Simulation summary

crystal & space group & system & observed & method & remark & result \\
\hline
WTiSe3Te & P3m1 & -4.5% biaxial strain parallel to (0001), zero out-of-plane strain & - & r²SCAN-L & - & electronic DOS in a window of about ±0.4 eV centered on the Fermi energy 0.433 states/eV per atom \\
YIn & R-3m & - & - & DFT-PBEsol & - & electronic DOS in a window of about ±0.4 eV centered on the Fermi energy 0.576 states/eV per atom; arithmetic mean of the Voigt and Reuss shear moduli 24.58 GPa; Hill-averaged Young's modulus 65.37 GPa; Γ-point frequency of the computational cell's topmost phonon branch 168.5 cm-1; Hill-averaged Poisson ratio 0.330; longitudinal sound speed in the polycrystalline material 3.815 km/s \\
CrB-type YCo & Cmcm & - & - & DFT-PBEsol & - & electronic DOS in a window of about ±0.4 eV centered on the Fermi energy 0.703 states/eV per atom; degree of spin polarisation around E_F 1.88 %; Γ-point frequency of the computational cell's topmost phonon branch 321.6 cm-1; largest on-site spin moment 0.755 Bohr magnetons \\
YLu3Zr2P6 & Amm2 & biaxial ε_∥ = -0.75%, (010) plane & - & SOGGA & - & electronic DOS in a window of about ±0.4 eV centered on the Fermi energy 0.268 states/eV per atom \\
Zr3Hf2NbN6 & P3m1 & on the lattice of Zr3Ti2NbN6 & - & DFT-PBEsol & - & electronic DOS in a window of about ±0.4 eV centered on the Fermi energy 0.316 states/eV per atom \\
Ti4Ta4SiGe3 & Amm2 & biaxial ε_∥ = +2.4%, (100) plane & - & optB88-vdW & - & electronic DOS in a window of about ±0.4 eV centered on the Fermi energy 0.645 states/eV per atom \\
Y3InO & Pm-3m & - & - & LDA (VWN) & - & electronic DOS in a window of about ±0.4 eV centered on the Fermi energy 0.643 states/eV per atom \\
Co4HfNbSi4 & Cmmm & - & - & r²SCAN+rVV10 & - & electronic DOS in a window of about ±0.4 eV centered on the Fermi energy 0.472 states/eV per atom \\
NbVW & P-3m1 & - & - & HISS & doubtful: it relaxed to a cell whose proportions differ from the given one's by over 8% & electronic DOS in a window of about ±0.4 eV centered on the Fermi energy 0.740 states/eV per atom; arithmetic mean of the Voigt and Reuss shear moduli 70.14 GPa; Hill-averaged Young's modulus 191.0 GPa; C11 341.3 GPa; C12 210.1 GPa; C13 176.0 GPa \\
Ti2Ge2O7 & C2/m & - & - & DFT (LDA) & - & electronic DOS in a window of about ±0.4 eV centered on the Fermi energy 0.418 states/eV per atom; largest on-site spin moment 0.001 Bohr magnetons \\
Pt4Se3S5 & P3m1 & - & - & rVV10 & - & electronic DOS in a window of about ±0.4 eV centered on the Fermi energy 0.191 states/eV per atom; arithmetic mean of the Voigt and Reuss shear moduli 34.04 GPa; Hill-averaged Young's modulus 84.16 GPa; C11 178.8 GPa; C12 55.52 GPa; C13 32.44 GPa \\
TiSn5In2O2 & I4/mmm & - & - & DFT (r2SCAN) & - & electronic DOS in a window of about ±0.4 eV centered on the Fermi energy 0.477 states/eV per atom; Γ-point frequency of the computational cell's topmost phonon branch 596.7 cm-1 \\
La4Pt4MgCd & C2/m & - & - & DFT (LDA) & - & electronic DOS in a window of about ±0.4 eV centered on the Fermi energy 0.717 states/eV per atom \\
BaSrCa2Ni4Si4 & I4mm & - & - & DFT-PBEsol & - & electronic DOS in a window of about ±0.4 eV centered on the Fermi energy 0.707 states/eV per atom; Γ-point frequency of the computational cell's topmost phonon branch 353.2 cm-1; enthalpy of mixing ΔH_mix from the P4mm end members BaCaNi2Si2 and SrCaNi2Si2 2.136 meV atom⁻¹ \\
zinc blende GaBi & F-43m & - & - & DFT (r2SCAN) & - & electronic DOS in a window of about ±0.4 eV centered on the Fermi energy 0.084 states/eV per atom; arithmetic mean of the Voigt and Reuss shear moduli 23.63 GPa; Hill-averaged Young's modulus 59.81 GPa; C11 64.64 GPa; C12 31.49 GPa; C44 29.97 GPa \\
Ag3Co4Si4 & I-43m & - & - & WC & - & electronic DOS in a window of about ±0.4 eV centered on the Fermi energy 0.590 states/eV per atom \\
LiAg2Cu2 & Cmcm & - & - & DFT-PBEsol & - & electronic DOS in a window of about ±0.4 eV centered on the Fermi energy 0.268 states/eV per atom; arithmetic mean of the Voigt and Reuss shear moduli 36.82 GPa; Hill-averaged Young's modulus 98.54 GPa; Γ-point frequency of the computational cell's topmost phonon branch 362.6 cm-1; Hill-averaged Poisson ratio 0.338; longitudinal sound speed in the polycrystalline material 4.239 km/s \\
Fe10SiGe & C2/m & - & - & DFT (LDA) & - & electronic DOS in a window of about ±0.4 eV centered on the Fermi energy 1.009 states/eV per atom; degree of spin polarisation around E_F 9.11 %; largest on-site spin moment 2.297 Bohr magnetons \\
ReSeS & P2/m & - & - & DFT-PBEsol & - & electronic DOS in a window of about ±0.4 eV centered on the Fermi energy 0.362 states/eV per atom \\
Ta5V & P4/mmm & - & - & DFT (LDA) & - & electronic DOS in a window of about ±0.4 eV centered on the Fermi energy 1.413 states/eV per atom \\
SrRh2As2 & P3221 & - & - & r²SCAN+rVV10 & - & electronic DOS in a window of about ±0.4 eV centered on the Fermi energy 0.277 states/eV per atom \\
hexagonal HfB2 & - & - & - & rMS-RPBEl & - & electronic DOS in a window of about ±0.4 eV centered on the Fermi energy 0.098 states/eV per atom \\
MnPt & Pmma & - & MnPt (P4/mmm): ordered moment 4.3 μB (powder, for Mn, 295 K, neutron diffraction) & DFT (LDA) & - & electronic DOS in a window of about ±0.4 eV centered on the Fermi energy 0.759 states/eV per atom; largest on-site spin moment 3.591 Bohr magnetons \\
Au4Pb4BiSb3 & P-43m & - & - & DFT-PBEsol & doubtful & electronic DOS in a window of about ±0.4 eV centered on the Fermi energy 0.334 states/eV per atom \\
AlRhPdZn & Imm2 & - & - & HISS & - & electronic DOS in a window of about ±0.4 eV centered on the Fermi energy 0.281 states/eV per atom \\
Hf3TiTa4Ge4 & I4mm & - & - & AM05 & - & electronic DOS in a window of about ±0.4 eV centered on the Fermi energy 0.448 states/eV per atom \\
NbW2Mo9 & Immm & +1.5% biaxial strain parallel to (010), zero out-of-plane strain & - & hybrid DFT (HSE06) & - & electronic DOS in a window of about ±0.4 eV centered on the Fermi energy 0.434 states/eV per atom; energy difference ΔE with respect to the unstrained lattice 13.91 meV atom⁻¹; average in-plane stress (tensile positive) 9.131 GPa \\
ZrTiAl2 & P4/mmm & - & - & DFT (LDA) & - & electronic DOS in a window of about ±0.4 eV centered on the Fermi energy 0.827 states/eV per atom \\
Ti6W3Ni2Pd & Immm & - & - & hybrid DFT (HSE06) & - & electronic DOS in a window of about ±0.4 eV centered on the Fermi energy 0.394 states/eV per atom; enthalpy of mixing ΔH_mix from the Fm-3m end members Ti2WNi and Ti2WPd 2.095 meV atom⁻¹ \\
W3Li2 & I4/mmm & - & - & HISS & - & electronic DOS in a window of about ±0.4 eV centered on the Fermi energy 0.578 states/eV per atom \\
NbCo3 & Fmmm & - & - & DFT-PBEsol & - & electronic DOS in a window of about ±0.4 eV centered on the Fermi energy 1.221 states/eV per atom; degree of spin polarisation around E_F -27.15 %; largest on-site spin moment 0.898 Bohr magnetons \\
Hf2ZrGa3Al6 & Fmmm & under an applied pressure of 6 GPa & - & DFT-PBEsol & - & electronic DOS in a window of about ±0.4 eV centered on the Fermi energy 0.304 states/eV per atom \\